Experiment gives CrN (orthorhombic antiferromagnetic, Pnma) an ordered moment of 2.36 μB (for Cr, neutron diffraction). With r2SCAN meta-GGA, we obtain for chromium(III) nitride (CrN) (P$\bar{6}$2m) a density of states within about 0.2 eV of the Fermi level of 0.418 states/eV per atom, a spin polarisation near the Fermi level of 59.82 % and a largest spin moment on one atom of 1.382 μB. With r²SCAN+D3(BJ)-ATM, we obtain for LuTi$_{2}$Ga$_{4}$ (I4/mmm) (+3.6% uniaxial strain parallel to [001]) a density of states within about 0.2 eV of the Fermi level of 0.754 states/eV per atom, an energy relative to the unstrained cell of 9.747 meV/atom and a uniaxial stress, positive in tension of 5.080 GPa. Calculations on TiAu$_{3}$ (Pm$\bar{3}$m) with MS1 yield a density of states within about 0.2 eV of the Fermi level of 0.812 states/eV per atom, a mean Fermi velocity of 3.877 10⁵ m/s, a spin polarisation near the Fermi level of 41.36 % and a largest spin moment on one atom of 1.291 μB. Calculations on YbCo$_{2}$ (Fd$\bar{3}$m) with DFT-LDA (remark: 4f moments left out) yield a density of states within about 0.2 eV of the Fermi level of 1.437 states/eV per atom, a spin polarisation near the Fermi level of -60.37 % and a largest spin moment on one atom of 0.688 μB. Calculations on Al2Sn2Se3S (Fmm2) (-1.5% uniaxial strain along [010]) with r2SCAN meta-GGA yield a density of states within about 0.2 eV of the Fermi level of 0.245 states/eV per atom, an energy relative to the unstrained cell of 0.508 meV/atom and a uniaxial stress, positive in tension of -0.451 GPa. Calculations on CdMoF$_{6}$ (R$\bar{3}$) (at the lattice parameters of ZnMoF$_{6}$) with DFT (PBEsol) yield a density of states within about 0.2 eV of the Fermi level of 0.893 states/eV per atom, a spin polarisation near the Fermi level of 100 % and a largest spin moment on one atom of 1.224 μB. With r2SCAN meta-GGA, we obtain for Heusler NbNi$_{2}$Sn a density of states within about 0.2 eV of the Fermi level of 0.510 states/eV per atom and a mean Fermi velocity of 4.175 10⁵ m/s. With SCAN, we obtain for Hf2GaN (R3m) a density of states within about 0.2 eV of the Fermi level of 0.315 states/eV per atom and a mean Fermi velocity of 5.665 10⁵ m/s. Calculations on VRu$_{2}$Zn (P4/mmm) (4 GPa) with PBEsol+SOC yield a density of states within about 0.2 eV of the Fermi level of 0.681 states/eV per atom and a mean Fermi velocity of 3.420 10⁵ m/s. Calculations on Ti$_{2}$WSi$_{6}$ (C222) with SCAN+rVV10 yield a density of states within about 0.2 eV of the Fermi level of 0.263 states/eV per atom. Calculations on LaYRhGe (Amm2) with HSE06 hybrid DFT yield a density of states within about 0.2 eV of the Fermi level of 0.494 states/eV per atom, a mean Fermi velocity of 3.668 10⁵ m/s, a shear modulus (Hill average) of 38.18 GPa, a Young's modulus (Hill average) of 98.63 GPa, a Poisson's ratio (Hill average) of 0.292 and a longitudinal speed of sound in a polycrystal of 4.302 km/s. With DFT-LDA, we obtain for Ti$_{2}$GaAl (Fm$\bar{3}$m) a density of states within about 0.2 eV of the Fermi level of 1.256 states/eV per atom and a mean Fermi velocity of 2.521 10⁵ m/s. Calculations on LaRu$_{3}$B$_{2}$ (P6/mmm) with r²SCAN+SOC yield a density of states within about 0.2 eV of the Fermi level of 0.647 states/eV per atom. With r²SCAN+SOC, we obtain for BaAl$_{2}$Sn$_{3}$ (P6/mmm) (at the lattice parameters of BaGa$_{2}$Sn$_{3}$) (remark: doubtful) a density of states within about 0.2 eV of the Fermi level of 0.443 states/eV per atom. Calculations on TiCuAl$_{2}$ (Fm$\bar{3}$m) with PBEsol+SOC yield a density of states within about 0.2 eV of the Fermi level of 0.856 states/eV per atom. Calculations on Cr$_{2}$Ni (Fd$\bar{3}$m) (at the lattice parameters of Cr$_{2}$Ir) with optPBE-vdW yield a density of states within about 0.2 eV of the Fermi level of 1.129 states/eV per atom and a largest spin moment on one atom of 0.000 μB.